First-principles data

Formula & Space group & Case & Theory & Result & expt. \\
\hline
ZnFeNiO4 & Imma & +1% biaxial strain in the (100) plane & r²SCAN & near-Fermi-level density of states (DOS, window half-width ≈ 0.4 eV) 0.309 states/eV per atom; electron spin polarization in an energy window around E$_{F}$ 40.65 %; largest single-site spin moment (m$_{max}$) 3.193 μB & - \\
zincblende aluminum arsenide & - & -1.5% (001) biaxial strain & DFT-LDA & volume 22.3 Å^3/atom & unstrained AlAs (F-43m): volume = 22.67 Å³/atom (diffraction) \\
Ba$_{2}$PCl & R$\bar{3}$m, No. 166 & -1.5% (10$\bar{1}$0) biaxial strain & AM05 & volume 34.5 Å^3/atom & unstrained Ba2PCl (R-3m): volume = 35.15 Å³/atom (diffraction) \\
hcp gold & P6$_{3}$/mmc, No. 194 & +0.8% (11$\bar{2}$0) biaxial strain & PET-OMat-S (machine-learned potential) & softest optical mode frequency at q = 0 (negative if unstable) 27.90 1/cm & - \\
TaVCN & P31m, No. 157 & -1.5% [11$\bar{2}$0] uniaxial strain & GGA-PBEsol & near-Fermi-level density of states (DOS, window half-width ≈ 0.4 eV) 0.599 states/eV per atom; E(ε) − E(0) 3.585 meV per atom; applied uniaxial stress (σ > 0 for tension) -7.537 GPa & - \\
Mg2PBr & P3m1 & - & SCAN & formation energy per atom -1.15 eV/atom & - \\
Ga3P2As & Cm & - & DFT-LDA & m$_{e}$* 0.16 mₑ & - \\
WAsI & P$\bar{6}$m2, No. 187 & - & rev-vdW-DF2 & volume 21.4 Å^3/atom & - \\
CsLiH4SO5 & Cm & +1.5% biaxial strain in the (001) plane & GGA-PBE & a-axis lattice constant 12.32 Å; unit-cell parameter b 5.835 Å; unit-cell edge length c 4.749 Å; density 2.625 g cm⁻³; ⟨d$_{NN}$⟩ 1.443 Å; shortest Li–neighbor distance in the first coordination shell 1.960 Å & CsLiH4SO5 (Cm): a = 11.927, b = 5.67, c = 4.828 Å (diffraction structure determination, on the paper's own axes) \\
Ni-Zn-Al compound Ni$_{3}$Zn$_{2}$Al & P4/mmm, No. 123 & +1.2% [110] uniaxial strain & GGA-PBE & near-Fermi-level density of states (DOS, window half-width ≈ 0.2 eV) 0.521 states/eV per atom; E(ε) − E(0) 0.685 meV per atom; applied uniaxial stress (σ > 0 for tension) 0.651 GPa & - \\
Pt-Fe-Co-Ni compound PtFeCoNi & Pmm2, No. 25 & - & GGA-PBEsol & density 12.82 g cm⁻³; ⟨d$_{NN}$⟩ 2.499 Å; a-axis lattice constant 2.610 Å; unit-cell parameter b 3.509 Å; unit-cell edge length c 5.213 Å; mean distance between the platinum site and the 12 closest atoms 2.592 Å & - \\
nickel zinc oxide (NiZn$_{5}$O$_{6}$) & P3m1, No. 156 & -1% (0001) biaxial strain & GGA-PBEsol & electron spin polarization in an energy window around E$_{F}$ -77.24 %; mean in-plane stress σ$_{∥}$ (positive = tensile) -1.726 GPa & - \\